Task: estimate the rev-vdW-DF2 result for an atomically thin sheet of ZnSnSe2 (space group R3m) (2 ML).
Answer: computed E_g (direct) 0.831 eV

Task: estimate the HSE06@PBE result for the (110) surface of GeO2 (space group C2221) (13.2 Å film).
Answer: computed E_g (direct) 2.390 eV
In the lab, bulk GeO2 (rutile, P42/mnm) shows a band gap of 4.68 eV.

Q: What does r2SCAN give for the (111) surface of fluorite CdF2 (space group Fm-3m) (9.5 Å film)?
A: The computed E_g (direct) is 4.239 eV.
Experiment gives bulk CdF2 (Fm-3m) a smallest direct gap of 8.7 eV.

Q: What does r²SCANh+D4 give for B4 zinc oxide?
A: The computed E_g (direct) is 2.059 eV.
Experimentally, it has a band gap of 3.37 eV (300 K).